Simulation summary

Sc2NS (R3m)
functional: HSE06
volume per atom: 14 Å³ per atom

Li2SiS3 (Cmc21), at 8 GPa
functional: PBEsol
static dielectric constant κ: 7

La-Y-Co compound LaYCo (Immm, no. 71), under uniaxial strain of +1.6% in the [100] direction, other dimensions fixed
functional: PET-OMat-S (machine-learned potential)
energy relative to the unstrained structure: 1.689 meV per atom
uniaxial stress (+ tensile, − compressive): 1.254 GPa

Ni-Au-Al compound Ni2AuAl (P4/mmm, no. 123), keeping the Ni2AuGa lattice
functional: LDA
mean Fermi velocity ⟨v_F⟩: 2.830 10⁵ m/s
highest spin moment of any atom: 0.000 Bohr magnetons

Co-Ni compound CoNi3 (R-3m, no. 166), +2.4% (0001) biaxial strain, out-of-plane dimension fixed
functional: MACE-MPA-0 (machine-learned potential)
remark: without LO-TO splitting
highest phonon wavenumber at q = 0 (without LO–TO splitting): 250 cm⁻¹

Al3PAsSb (P3m1), +2.4% biaxial strain in the (11-20) plane
functional: PET-OMat-S (machine-learned potential)
volume per atom: 26 Å³ per atom

B2 PdAl (Pm-3m), +2.4% biaxial strain in the (001) plane
functional: PET-MAD-S 1.6 (machine-learned potential)
remark: without LO-TO splitting
highest phonon wavenumber at q = 0 (without LO–TO splitting): 230 cm⁻¹

NiSi2 (Fm-3m), -2.25% biaxial strain in the (110) plane, other dimensions held
functional: r²SCAN+rVV10
average DOS within approximately ±0.2 eV of the Fermi level: 0.262 states/eV per atom
mean Fermi velocity ⟨v_F⟩: 6.303 10⁵ m/s
Drude plasma energy ħω_p averaged over directions: 5.325 eV
directionally averaged resistivity–mean free path product: 13.99 10⁻¹⁶ Ω m²
energy relative to the unstrained structure: 17.28 meV per atom
average in-plane stress (tensile positive): -9.958 GPa
observed: unstrained NiSi2 (Fm-3m): plasma energy = 4.6 eV

K4NaLi3S2Se2 (Fmm2, no. 42)
functional: vdW-DF-cx
harmonic mean of the directional hole effective masses: 1.216 m0
enthalpy of mixing ΔH_mix from the P4mm end members K2Li2SSe and K2Na2SSe: 12.97 meV per atom

sodium silver platinum bromide (NaAgPtBr6) (P312, no. 149)
functional: HSE06
volume per atom: 31 Å³ per atom

BiHBr2 (P63/mmc, no. 194)
functional: r²SCAN+D3(BJ)
ρ: 6.483 g/cm³
average nearest-neighbor distance: 2.642 angstrom
unit-cell parameter a: 3.909 angstrom
lattice constant c: 14.32 angstrom
Bi-site bond length averaged over the 3 nearest neighbours: 2.257 angstrom

ruthenium iridium silicide (Ru2IrSi3) (P4/mmm, no. 123)
functional: HSE06
remark: without LO-TO splitting
highest phonon wavenumber at q = 0 (without LO–TO splitting): 453 cm⁻¹

Mo-Ru compound MoRu3 (P63/mmc, no. 194)
functional: HISS
average DOS within approximately ±0.2 eV of the Fermi level: 0.777 states/eV per atom

MoN2F4 (P-1, no. 2)
functional: vdW-DF2
remark: without LO-TO splitting
highest phonon wavenumber at q = 0 (without LO–TO splitting): 2412 cm⁻¹

N (C2/c), at 2 GPa
functional: HSE06+D3(BJ)
volume per atom: 16 Å³ per atom

Y-Ni-Cu compound Y2Ni2Cu (Immm, no. 71)
functional: PBEsol
remark: without LO-TO splitting
highest phonon wavenumber at q = 0 (without LO–TO splitting): 220 cm⁻¹

Nb-Os-Bi compound NbOsBi (F-43m, no. 216)
functional: PBEsol
G_VRH: 56.21 GPa
polycrystalline Young's modulus (Hill): 152.7 GPa
elastic stiffness coefficient c11: 267.4 GPa
elastic stiffness coefficient c12: 136.3 GPa
elastic stiffness coefficient c44: 50.72 GPa
Poisson's ratio ν_H in the Hill approximation: 0.359

yttrium aluminum nitride (YAlN2) (C2/m, no. 12)
functional: PET-OMAD-S (machine-learned potential)
volume per atom: 14 Å³ per atom

Lu2Ni2Te (P-6m2)
functional: r2SCAN
volume per atom: 21 Å³ per atom

Mg-Ru-Pt-Cu compound Mg2RuPtCu4 (I4/mmm, no. 139)
functional: MS-B86bl
E_form: -0.1 eV per atom

niobium molybdenum silicide (NbMo2Si6) (C222, no. 21)
functional: LDA
volume per atom: 13 Å³ per atom

lead tin selenide (Pb3SnSe4) (R-3m, no. 166), -3% (0001) biaxial strain, out-of-plane dimension fixed
functional: CHGNet 0.3.0 (machine-learned potential)
energy relative to the unstrained structure: 13.98 meV per atom
average in-plane stress (tensile positive): -2.686 GPa

ordered Mo0.5W0.5S3 (P4/n, no. 85)
functional: HSE06
volume per atom: 27 Å³ per atom

ordered AlP0.25As0.75 (P-4m2, no. 115), +3% (001) biaxial strain, out-of-plane dimension fixed
functional: PBEsol+D3(BJ)
calculated direct gap E_g,dir: 1.229 eV

Ag-Cu-Al compound Ag2Cu3Al2 (C2/m, no. 12), uniaxial strain ε = -1% along [001]
functional: r2SCAN
unit-cell parameter a: 9.268 angstrom
length of lattice vector b: 2.987 angstrom
lattice constant c: 7.068 angstrom
ρ: 7.830 g/cm³
average nearest-neighbor distance: 2.546 angstrom
shortest Al nearest-neighbour distance: 2.535 angstrom

NiAs-type BaO (P63/mmc)
functional: rigid-ion Morse (force field)
remark: without LO-TO splitting
highest phonon wavenumber at q = 0 (without LO–TO splitting): 464 cm⁻¹
observed: BaO (Fm-3m): highest zone-centre phonon = 146 cm⁻¹ (infrared TO mode)

Y-Au-Zn compound Y2Au3Zn (R-3m, no. 166)
functional: HSE06
volume per atom: 21 Å³ per atom

Cu-Al compound CuAl4 (P-6m2, no. 187)
functional: PBEsol
average DOS within approximately ±0.2 eV of the Fermi level: 0.417 states/eV per atom

ordered Mo0.25W0.75 (Immm, no. 71), +1% (010) biaxial strain
functional: PET-OMat-S (machine-learned potential)
energy relative to the unstrained structure: 4.655 meV per atom
average in-plane stress (tensile positive): 4.621 GPa

SnSi5 (P3m1)
functional: MACE-MPA-0 (machine-learned potential)
bulk modulus B_0: 76 GPa

TiV2MoO6 (R3)
functional: r2SCAN
remark: doubtful
E_form: -2.6 eV per atom

TaTiHf2Nb2Si4 (P2/m)
functional: LDA
remark: doubtful: it includes the strain energy of another functional's geometry
enthalpy of mixing ΔH_mix from the P4/m end members TaTiNb4Si4 and TaTiHf4Si4: -10.77 meV per atom